| formula | symmetry | system | method | result | experimental value |
|---|---|---|---|---|---|
| BK2O4Sc | F-43m, cubic | - | r2SCAN | mean electron mass 0.47 m_e | - |
| Ge2NiPd | P21/m, monoclinic | +1% equibiaxial strain in (001), other strain components zero | PBE | calculated band gap 0.0 eV | - |
| InGaSe2 | P3m1 | +3% uniaxial strain along [11-20] | rev-vdW-DF2 | volume 28 Å³/atom | - |
| hexagonal GaP | - | ε_biax = -0.75% in the (0001) plane | LDA | volume 20 Å³/atom | unstrained GaP (F-43m): volume 20.24 Å³/atom (diffraction) |
| Ga3InP2Sb2 | R3m, rhombohedral | - | r2SCAN | density of states within about 0.2 eV of the Fermi level 0.019 states/eV per atom | - |
| F6Li2Mn | P42/mnm, tetragonal | - | PBEsol | energy of formation -2.7 eV/atom | - |
| CuAl3 | Pm-3m | - | PET-OMAD-S (machine-learned potential) | energy of formation 0.0 eV/atom | - |
| AsSbSeTe2 | - | two-dimensional crystal | PBE | energy of formation -0.1 eV/atom | - |
| t-Se | - | - | PBE+D3(BJ) | elastic constant C33 101.1 GPa; elastic constant C44 39.08 GPa | C33 74.1 GPa, C44 18.3 GPa (at room temperature, on a single crystal) |
| I6PbRb2Sn | P4/mmm, tetragonal | - | PBE | calculated smallest direct gap 0.841 eV | - |
| WMoS2Se2 | P-6m2 | - | PBE+D3(BJ) | lowest optical phonon at the zone centre (negative if imaginary) 32.35 cm⁻¹ | - |
| MgO2Sn | P4/nmm, tetragonal | - | HSE06@PBE | calculated band gap 2.1 eV | - |
| In2AlN3 | I-4m2 | - | WC | calculated band gap 0.4 eV | - |
| ordered BiBr1.5I1.5 | - | two-dimensional crystal, in-plane uniaxial ε = +2.4%, ⊥ shortest lattice translation | HSE06@PBE | calculated smallest direct gap 3.554 eV | - |
| CuO6Zn5 | P3m1, trigonal | shear strain of +1.5% between the [11-20] and [0001] directions | PBEsol | mean distance to the nearest neighbour 1.962 Å; shortest distance from O to its first shell of neighbours 1.945 Å; longest distance from O to its first shell of neighbours 2.003 Å | - |
| O8Ti3V | C2/m, monoclinic | ε_biax = +1.5% in the (100) plane | PBEsol | calculated band gap 0.0 eV | - |